Formula, Space group, Case, Method, Remark, Result, measured
Ru2Ga3, I4/mmm, -, DFT-r2SCAN, -, resistivity from phonons at 300 K (in the basal plane) 19.20 μΩ cm; resistivity from phonons at 300 K (along c) 47.04 μΩ cm; electron-phonon coupling constant λ 0.450; electrons' mean free path at 300 K 6.705 nm, -
Zr6RhSn, Pm-3, -, r2SCAN+D3(BJ)+SOC, -, density of states within about 0.2 eV of the Fermi level 1.204 states/eV per atom, -
Al2BNP2, Cm, -, DFT-PBEsol, -, bulk modulus 135 GPa, -
SrGa4O7, C2/c, +1.5% uniaxial strain along [010], DFT-PBEsol, -, static dielectric constant 12, -
CdAl2SeTe3, P1, +3% uniaxial strain along [010], DFT-r2SCAN, -, "energy relative to the unstrained cell 2.706 meV/atom; uniaxial stress, positive in tension 0.941 GPa", -
chalcopyrite ZnGeAs2, I-42d, +2.4% biaxial strain in the (001) plane, DFT-PBEsol, without LO-TO splitting, highest zone-center phonon frequency 260 cm⁻¹, unstrained ZnGeAs2 (I-42d): highest zone-centre phonon = 276 cm⁻¹ (room-temperature micro-Raman)
Mg4Ag3Ga, P4/mmm, -, SevenNet-l3i5 (machine-learned potential), -, shear modulus (Hill average) 11.94 GPa; Young's modulus (Hill average) 33.50 GPa; elastic constant C11 64.95 GPa; elastic constant C12 55.57 GPa; elastic constant C13 53.69 GPa; elastic constant C33 62.13 GPa, -
In3Al2P4Sb, R3m, -, DFT-r2SCAN, -, volume 25 Å³ per atom, -
Ru2Ge, Immm, -, AM05, -, bulk modulus 251 GPa, -
Be4Se3O, P-43m, +1% uniaxial strain along [110], DFT-PBEsol, -, lowest optical phonon at the zone centre (negative if imaginary) 143.0 cm⁻¹; mean electronic relative permittivity 6.183; long-wavelength refractive index (mean over directions) 2.487, -
Ir2In3, P-3m1, -, optB88-vdW, -, volume 20 Å³ per atom, -
TiVW, I4mm, -, DFT-HSE06, -, volume 15 Å³ per atom, -
Mg3ZnO4, P3m1, -, PBEsol+U, -, volume 12 Å³ per atom, -
RuAlCl6, R-3m, +2% uniaxial strain along [0001], r2SCAN+rVV10, not the ground state, volume 30 Å³ per atom, -
In2SnS5, P1, -, optPBE-vdW, -, volume 30 Å³ per atom, -
Sn6SiO8, F-43m, -, HSE03, -, theoretical band gap 1.9 eV, -
CoNiTe2O2, P4mm, -2.4% biaxial strain in the (001) plane, DFT-PBEsol, -, lowest optical phonon at the zone centre (negative if imaginary) 45.09 cm⁻¹, -
ZrNbTiN3, P-3m1, -, DFT-PBEsol, without LO-TO splitting, highest zone-center phonon frequency 681 cm⁻¹, -
Mg3ZrRh4, R-3m, -, SCAN, -, theoretical band gap 0.0 eV, -
Ga3Al2P4As, R3m, -, AM05, -, mean electron effective mass 0.36 electron masses, -
Mg2Sc6O, Fm-3m, -, DFT (LDA), -, Poisson's ratio (Hill average) 0.238; longitudinal speed of sound in a polycrystal 6.439 km/s; transverse speed of sound in a polycrystal 3.778 km/s; elastic Debye temperature 463.7 K, -
Ba2MgS2Br2, I4/mmm, -, MS1, -, volume 30 Å³ per atom, -
antiperovskite Ni3InN, -, -, DFT-PBEsol, -, lowest optical phonon at the zone centre (negative if imaginary) 117.8 cm⁻¹, -
B19 TiPt, Pmma, +2% biaxial strain in the (001) plane, DFT-HSE06, -, "density of states within about 0.2 eV of the Fermi level 0.668 states/eV per atom; mean Fermi velocity 4.087 10⁵ m/s; energy relative to the unstrained cell 15.26 meV/atom; mean in-plane stress, positive in tension 7.417 GPa", -